Computed values

According to PET-OMat-S (machine-learned potential), Fe₂CoPd (space group P4/mmm) has an average volume per atom of 12.7 Å^3/atom. According to MACE-MPA-0 (machine-learned potential), spinel CdAl₂S₄ (space group Fd3̄m) has an average volume per atom of 19.8 Å^3/atom. Experimentally, CdAl2S4 (I-4) has a volume of 22.82 Å³/atom (diffraction). According to DFT-PBEsol, ordered Zn₀.₇₅Cd₀.₂₅O (space group Pm3̄m) has an average volume per atom of 10.7 Å^3/atom. According to PBE+D3(BJ), ordered W₀.₇₅Mo₀.₂₅Te₀.₇₅Se₁.₂₅ (space group Pm) has an average volume per atom of 22.0 Å^3/atom. At the DFT-r2SCAN level, InScAl₂O₆ (space group Cm) shows an average volume per atom of 10.8 Å^3/atom. At the DFT-PBEsol level, rocksalt PbSe (space group Fm3̄m) shows an average volume per atom of 28.4 Å^3/atom. In experiments on it, the volume is 28.71 Å³/atom (diffraction). According to DFT-PBEsol, B₃NP₂ (space group Imm2) has an average volume per atom of 9.5 Å^3/atom. At the DFT-PBE level, InBiF₄ (space group P2₁) shows an average volume per atom of 22.2 Å^3/atom.